DFT (PBEsol) run on AlGaInAs3 (space group Cm) (remark: without LO-TO splitting) finished: highest optical phonon frequency at Γ = 347 cm-1
DFT (PBEsol) run on NbTaSi2C4 (space group P3m1), P3m1 configuration, 30% heteroatomic pairs finished: heat of formation = 0.1 eV/atom
PET-OMat-S (machine-learned potential) run on Fe3LaSi2 (space group P6/mmm) (remark: not the ground state) finished: GH = 57.61 GPa, E_Hill = 148.6 GPa, elastic constant C11 = 174.2 GPa, elastic constant C12 = 82.88 GPa, elastic constant C13 = 92.32 GPa, elastic constant C33 = 176.8 GPa
DFT (PBE) run on NbZr2HfO8 (space group Pmm2), under uniaxial strain of +0.8% in the [001] direction finished: mean atomic volume = 11 Å³ per atom
r2SCAN meta-GGA run on CuInS2 (copper indium sulfide) (space group P3m1) finished: heat of formation = -0.6 eV/atom; vs lab value: CuInS2 (I-42d): formation enthalpy = -222 kJ/mol (give or take 0.034, from 902 to 1,110 K, by Knudsen-cell mass spectrometry)
DFT (PBE) run on Al2PAs (space group R3m), at 1.5 GPa finished: computed bandgap energy = 1.4 eV
DFT-LDA run on Ga2NP (space group P-6m2) (remark: doubtful) finished: mean density of states in a window of roughly ±0.2 eV centred on EF = 0.115 states/eV per atom
DFT (PBE) run on Sn2BiKO6 (space group Amm2), under uniaxial strain of -2% in the [010] direction finished: d_max from K to its first coordination shell = 3.617 angstrom, average transverse strain = 0.546 %
r2SCAN meta-GGA run on Cd2GeSiO6 (space group R3) (remark: doubtful: it includes the strain energy of another functional's geometry) finished: heat of formation = -1.9 eV/atom
DFT (PBEsol) run on trigonal selenium, under uniaxial strain of +0.8% in the [11-20] direction finished: computed bandgap energy = 0.4 eV; vs lab value: unstrained Se (hexagonal (grey, metallic), P3121): band gap = 1.79 eV (300 K)
DFT (PBE) run on BiTaI (space group P3m1) finished: computed bandgap energy = 0.0 eV
PBE+U run on Ni2TiNaF10 (space group Fdd2) finished: lattice parameter a = 13.33 angstrom, cell parameter along the b axis = 15.70 angstrom, c = 7.326 angstrom
WC run on LaYO3 (lanthanum yttrium oxide) (space group P3m1), +1.5% equibiaxial strain in (10-10) finished: computed bandgap energy = 4.0 eV
HSE06@PBE run on LuF3 (space group P-3m1), at 8 GPa finished: computed smallest valence-to-conduction band gap at the same k-point = 10.29 eV
DFT (PBEsol) run on c-silicon finished: K0 = 94 GPa; vs lab value: bulk modulus = 98 GPa (diamond)
DFT-LDA run on Al2Ga2InSb5 (space group R3m), -2% equibiaxial strain in (0001) finished: computed bandgap energy = 0.0 eV